compound; space group; theory; V/N [Å^3/atom]; observed
Si3C2S2; P-4m2; r2SCAN+D4; 14.5; -
Nb3V3O8; Pmn21; r2SCAN+U; 11.2; -
KNi2Ir3S8; C2/m; LDA; 16.9; -
cubic Ag4 Ca1 Mg1; #216; r²SCAN; 20.6; -
cubic C1 Ir2 Ti3 Zn1; #227; GGA-PBEsol; 13.3; -
triclinic Mo10 Pb1 Re2 S10 Se6 Th1; #2; r²SCAN; 19.6; -
tetragonal Ge1 Mg2 N4 Sn1; #82; r²SCAN; 12.8; -
monoclinic Ca1 O6 V2; #12; r2SCAN+U; 12.3; -
orthorhombic Cu1 O2 Pd1; #53; r2SCAN+U; 11.6; -
rhombohedral La3 Pd4; #148; r²SCAN; 23.5; -
monoclinic Al1 Co3 Na2 Ni2 O12; #12; r²SCAN; 11.3; -
tetragonal Fe3 Pd2; #139; r²SCAN; 13.3; -
monoclinic Ba1 F6 Te1; #8; r2SCAN+rVV10; 15.2; Ba1 F6 Te1 (Fdd2): volume = 16.11 Å³/atom (diffraction)
rhombohedral Bi6 Li1 Na1 Pb1 Sn1; #160; r2SCAN+rVV10; 31.5; -
cubic Al4 Mg1 S8 Zn1; #216; r²SCAN; 18.4; -
tetragonal Cu4 Mg1 Nb2 Te8; #115; r²SCAN; 30.6; -